compound & space group & case & theory & remark & result & experimental value \\
\hline
tetragonal hafnium silicate (HfSiO$_{4}$) & I4$_{1}$/amd & - & r²SCAN & - & mean atomic volume 11 Å^3/atom & volume 10.73 Å³/atom (diffraction) \\
Sb in the Cu matrix at +1 GPa and a temperature of 290 °C & - & - & PBEsol barriers and modes in the five-frequency model & positive pressure is hydrostatic tension & log10 of the solute diffusion coefficient in cm²/s -16.95 & - \\
trigonal NaNb$_{2}$Se$_{4}$ & P$\bar{3}$m1 & - & r²SCAN & - & mean atomic volume 22 Å^3/atom & - \\
Bi2O2Te & I4/mmm & - & r2SCAN+rVV10 & - & net magnetization 0.0 μB/atom & - \\
monoclinic Tl$_{2}$C$_{2}$O$_{5}$ & C2/c & - & r2SCAN+rVV10 & - & E$_{form}$ -1.2 eV per atom & - \\
ZrW & Pm-3m & - & GGA-PBE & - & net magnetization 0.0 μB/atom & - \\
As-doped (10^18.2 cm⁻³) CdTe alloyed with 50% ZnTe and grown at 600 °C with an anion share of 0.1 & - & - & r2SCAN & - & log₁₀ of the hole density in cm⁻³ 18.04; acceptor level measured from the valence-band edge 0.0482 eV; log10 of the number of compensating elementary charges per cm³ 12.54; dopant supersaturation -0.516 eV & - \\
ScZrP2 & R-3m & - & r²SCAN & - & net magnetization 0.0 μB/atom & - \\
beta-USi2 & P6/mmm & (11-21) surface & GGA-PBE & - & surface energy γ 1.5 J/m² & - \\
GaAs grown in a hydrogen ambient (10^−1 bar, 800 °C, anion share 0.37) with Be at a doping level of 10^19.08 cm⁻³ and given a post-growth anneal at 475 °C & - & - & HSE (33% exact exchange) with charged-cell correction & - & acceptor level measured from the valence-band edge 0.0205 eV & - \\
tetragonal Mg$_{2}$GeSe$_{4}$ & I$\bar{4}$ & - & r2SCAN+rVV10 & - & E$_{form}$ -0.9 eV per atom & - \\
Ca2Pd3Ge & R-3m & - & r²SCAN & - & calculated electronic band gap 0.0 eV & - \\